Computed values

aluminum gallium arsenide (Al$_{2}$GaAs$_{3}$) in I$\bar{4}$m2, +2% biaxial strain in the (110) plane by DFT (LDA) → calculated smallest direct gap 1.047 eV
Sc3AlO6 in R3 by BLYP → calculated smallest direct gap 4.516 eV
AgCuAs2S2 in Pmn21 by r2SCAN+D4 (remark: doubtful: the gap is so narrow that the bands may be crossed or inverted) → calculated smallest direct gap 0.314 eV
indium gallium sulfide (InGaS$_{2}$) in P$\bar{3}$m1 by DFT-HSE06 → calculated smallest direct gap 1.935 eV
zinc blende InSb in F$\bar{4}$3m, -0.5% uniaxial strain along [001] by LAK (remark: doubtful: the gap is so narrow that the bands may be crossed or inverted) → calculated smallest direct gap 0.035 eV; vs experiment: unstrained InSb (F-43m): band gap = 0.16 eV
hafnium titanium sulfide (Hf$_{2}$TiS$_{6}$), sheet by DFT-HSE06 → calculated smallest direct gap 1.401 eV
B$_{6}$O in R$\bar{3}$m, +1.6% uniaxial strain along [1-100] by HSE06@PBE → calculated smallest direct gap 2.792 eV
Pb$_{10}$S$_{9}$Se in C2/m, +1.5% uniaxial strain along [001] by DFT-r2SCAN → calculated smallest direct gap 0.688 eV
indium gallium selenide (InGa$_{7}$Se$_{8}$) in P3m1 by PBEsol+D3(BJ) → calculated smallest direct gap 0.540 eV
Ge5Se4Te in C2/m, at 1 GPa by DFT (LDA) (remark: doubtful: the gap is so narrow that the bands may be crossed or inverted) → calculated smallest direct gap 0.033 eV
GaAl$_{2}$Sb$_{2}$As in Imm2 by HSE06@PBE → calculated smallest direct gap 1.028 eV
tin platinum selenide (SnPtSe$_{4}$), sheet, +2% biaxial strain in its plane by DFT-PBEsol → calculated smallest direct gap 1.266 eV
Sc5InN6 in C2/m by revPBE → calculated smallest direct gap 1.000 eV
zirconium selenide (ZrSe$_{2}$) in P2$_{1}$/c by HSE06@PBE → calculated smallest direct gap 1.533 eV; vs experiment: ZrSe2 (P-3m1): smallest direct gap = 1.61 eV
CdGeCS in Pmm2, on the lattice of ZnGeCS by HSE06+D3(BJ) → calculated smallest direct gap 1.160 eV
2H-CuAlO$_{2}$ in P6$_{3}$/mmc by DFT-HSE06 → calculated smallest direct gap 3.945 eV
potassium iron telluride (KFeTe$_{2}$) in C2/c by DFT-PBEsol (remark: doubtful: the gap is so narrow that the bands may be crossed or inverted) → calculated smallest direct gap 0.256 eV
Cd$_{7}$SSe$_{2}$Te$_{4}$ in Cm, +0.8% biaxial strain in the (001) plane by DFT-PBE → calculated smallest direct gap 0.377 eV
In$_{3}$Se$_{2}$S, sheet by HSE06@PBE → calculated smallest direct gap 2.378 eV
Zn$_{3}$S$_{2}$Se in P3m1, +2.4% biaxial strain in the (11-20) plane by GW (G0W0 from PBEsol) → calculated smallest direct gap 1.945 eV
strontium silver zirconium selenide (SrAg$_{2}$ZrSe$_{4}$) in Cmm2 by DFT-PBE → calculated smallest direct gap 1.176 eV
lithium vanadium niobium oxide (Li$_{2}$VNbO$_{6}$) in Amm2, on the lattice of Li2TaNbO6 by AM05 → calculated smallest direct gap 2.178 eV
hafnium zirconium oxide (Hf$_{2}$ZrO$_{6}$) in P$\bar{3}$m1 by DFT-PBE → calculated smallest direct gap 3.689 eV
InGaScAlO$_{6}$ in Cm, at 7.5 GPa by DFT-PBEsol → calculated smallest direct gap 2.986 eV
hafnium titanium oxide (HfTiO$_{4}$) in Pc by DFT-HSE06 → calculated smallest direct gap 4.500 eV
WSTe in R3m by HSE06@PBE → calculated smallest direct gap 2.193 eV
thallium bismuth selenide (TlBiSe$_{2}$) in R$\bar{3}$m, at 3 GPa by LAK → calculated smallest direct gap 0.765 eV
InGaP2 in Pmn21 by DFT-PBE → calculated smallest direct gap 0.985 eV; vs experiment: Ga0.5In0.5P (alloy, F-43m): band gap = 1.98 eV
magnesium cadmium zinc selenide (Mg$_{2}$CdZn$_{3}$Se$_{6}$) in P3m1, +0.5% biaxial strain in the (11-20) plane by WC → calculated smallest direct gap 1.114 eV
gallium aluminum nitride (GaAlN$_{2}$) in P3m1, +2.25% biaxial strain in the (0001) plane, other dimensions held by HSE06@PBE → calculated smallest direct gap 3.632 eV
tin oxide (SnO$_{2}$) in I$\bar{4}$2d by r2SCANh → calculated smallest direct gap 3.670 eV; vs experiment: SnO2 (P42/mnm): band gap = 3.6 eV (n-type)
InGaAl6N8 in Pm by HSE06@PBE → calculated smallest direct gap 3.771 eV